DFT results

## (010)-oriented MgZn<sub>3</sub>O<sub>4</sub> surface in No. 38, 11.7 Å film
PBE+D3(BJ) results
remark: doubtful: the cell's symmetry or starting geometry may have kept it from a lower structure
electron affinity: 5.47 eV

## InGaSe<sub>2</sub> in No. 164, isolated sheet, 1 layer
PBE+D3(BJ) results
remark: doubtful
electron affinity: 4.40 eV

## NiSnBr<sub>6</sub> in No. 146, isolated sheet, 1 layer
DFT-PBEsol results
electron affinity: 5.18 eV

## GaAlBi2 in P3m1, (11-20) surface, 8.9 Å film
DFT-r2SCAN results
electron affinity: 3.74 eV

## (100)-oriented Si<sub>3</sub>GeSn<sub>2</sub> surface in No. 44, 4.1 Å film, hydrogen-capped
DFT-PBEsol results
electron affinity: 3.57 eV

## rhombohedral Al4C3 in R-3m, (11-20) surface, 6.7 Å film
DFT-PBE results
electron affinity: 3.28 eV

## (11-20)-oriented CuPt-ordered Ga<sub>2</sub>PAs surface in No. 160, 6.0 Å film
PBE+D3 results
electron affinity: 4.83 eV

## PdPtTe<sub>2</sub>S<sub>2</sub>, isolated sheet
DFT-r2SCAN results
electron affinity: 3.85 eV

## (100)-oriented LaSi<sub>2</sub>TaO<sub>8</sub> surface in No. 119, 10.4 Å film
DFT-PBE results
electron affinity: 4.02 eV

## Ge<sub>2</sub>SSe in No. 11, isolated sheet, 2 layers
DFT (LDA) results
electron affinity: 3.74 eV

## AlN, sheet
DFT-HSE06 results
electron affinity: 2.05 eV

## Pb3SeTe2 in P-3m1, (10-10) surface, 3.9 Å film
DFT-PBEsol results
electron affinity: 4.03 eV

## (0001)-oriented TiC surface in No. 194, 4.3 Å film
DFT-PBE results
electron affinity: 3.55 eV

## LiAgF4 in P21/c, (001) surface, 12.1 Å film
PBE+D3(BJ) results
electron affinity: 8.03 eV

## (010)-oriented Sc<sub>3</sub>InN<sub>4</sub> surface in No. 11, 4.9 Å film
SCAN results
electron affinity: 3.19 eV

## rhombohedral BN, isolated sheet, 3 layers
DFT-r2SCAN results
remark: doubtful
electron affinity: 1.06 eV
observed: BN (cubic, F-43m): electron affinity = -0.3 eV

## (10-10)-oriented hexagonal CdS surface, 14.3 Å film
DFT-r2SCAN results
electron affinity: 4.41 eV
observed: CdS (P63mc): electron affinity = 4.8 eV (single crystal, photoemission)

## (100)-oriented Al<sub>2</sub>SeS surface in No. 31, 5.6 Å film
HSE06@PBE results
electron affinity: 4.13 eV

## CdH<sub>2</sub>O<sub>2</sub>, isolated sheet
DFT-r2SCAN results
electron affinity: 1.78 eV

## Sn<sub>3</sub>S<sub>2</sub>Se<sub>4</sub> in No. 12, isolated sheet, 1 layer
DFT-PBE results
electron affinity: 5.15 eV

## (001)-oriented rutile SnO<sub>2</sub> surface, 8.0 Å film
DFT (LDA) results
electron affinity: 6.27 eV
observed: SnO2 (P42/mnm): electron affinity = 4.8 eV

## In<sub>4</sub>Se<sub>3</sub>S in No. 8, isolated sheet, 1 layer
PBE+D3(BJ) results
remark: doubtful
electron affinity: 4.32 eV

## β-Si3N4 in P63/m, (0001) surface, 7.3 Å film
PBEsol+D3(BJ) results
electron affinity: 3.98 eV
observed: Si3N4 (amorphous): electron affinity = 2.1 eV

## SnGeS<sub>2</sub> in No. 11, isolated sheet, 1 layer
HSE06@PBE results
electron affinity: 3.61 eV